DFT results

Crystal & Symmetry & expt. & Method & Volume per atom [Å^3/atom] \\
\hline
ilmenite cobalt titanium trioxide & - & volume = 10.27 Å³/atom (diffraction) & DFT (PBEsol) & 9.9 \\
rock-salt caesium hydride & Fm$\bar{3}$m & volume = 32.40 Å³/atom (diffraction) & PET-OMATPES (a learned potential that was trained on r²SCAN), at its own relaxed structure and not DFT's & 32.7 \\
rock-salt uranium(III) nitride & - & volume = 14.56 Å³/atom (diffraction) & SCAN & 14.1 \\
Heusler Ni$_2$HfAl & - & - & rev-vdW-DF2 & 13.9 \\